DFT-PBE gives rhombohedral Co17Y2 a density ρ of 8.13 g cm⁻³, an energy above the lowest-energy combination of other phases of -22 meV per atom, an E_coh of 5.03 eV atom⁻¹ and a total DOS at the Fermi energy of 1.10 per eV per atom. Measurements on Co17Y2 (Th2Ni17 type, P63/mmc) find a density of 8.003 g/cm³ (X-ray density).

DFT-PBE gives rhombohedral NdOF [R-3m] an enthalpy of formation of -3.74 eV atom⁻¹. Experiment gives it a formation enthalpy of -1202 kJ/mol, or -4.152 eV/atom (powder, 298 K, oxide melt drop solution calorimetry).